First-principles data

When ordered Al0.25Ga0.75P0.5Sb0.5 (C2, monoclinic) (-1% biaxial strain in the (100) plane) is calculated with GGA-PBEsol, the average volume per atom is 23.8 Å³/atom.
We ran r2SCAN+SOC on LuRhPt (Imma) and found that its average volume per atom is 17.5 Å³/atom.
When YGa2AlN4 (Pmm2, orthorhombic) is calculated with PET-OMAD-S (machine-learned potential), the average volume per atom is 12.5 Å³/atom.
We ran GGA-PBEsol on Pb3SnS4 (P4/mmm) and found that its average volume per atom is 25.2 Å³/atom.
We ran r2SCAN meta-GGA on YPd2Ge2 (I4/mmm, tetragonal) (+0.5% uniaxial strain along [100]) and found that its average volume per atom is 18.2 Å³/atom.
When Hf3MoC4 (Cmmm) is calculated with r2SCAN meta-GGA, the average volume per atom is 11.8 Å³/atom.
When ordered Mg0.5Zn0.5O (P4/mmm, tetragonal) is calculated with HSE06 hybrid DFT, the average volume per atom is 9.5 Å³/atom.
When AgZnInS3 (Cm, monoclinic) is calculated with GGA-PBEsol, the average volume per atom is 22.2 Å³/atom.
When Na2POF5 (Imm2, orthorhombic) is calculated with MS1, the average volume per atom is 14.6 Å³/atom.
When Sc2HfAlC (P4/mmm) is calculated with SCAN+rVV10, the average volume per atom is 17.7 Å³/atom.
We ran GGA-PBEsol on Ta2NbAsN2 (Amm2) and found that its average volume per atom is 12.7 Å³/atom.
We ran rVV10 on TiP2O6F2 (P-3) and found that its average volume per atom is 13.2 Å³/atom.
We ran PET-OMat-S (machine-learned potential) on Fe2P-type palladium silicide and found that its average volume per atom is 14.4 Å³/atom. Experiment gives it a volume of 13.94 Å³/atom (diffraction).
When ordered Sn0.25Si0.25Ge0.5 (Pmc21, orthorhombic) is calculated with GGA-PBEsol, the average volume per atom is 24.6 Å³/atom.
When NaAlPH (P63mc, hexagonal) (at 5 GPa) is calculated with GGA-PBEsol, the average volume per atom is 15.4 Å³/atom.
When LaAgMoWO8 (I-4, tetragonal) is calculated with HSE06 hybrid DFT, the average volume per atom is 14.2 Å³/atom.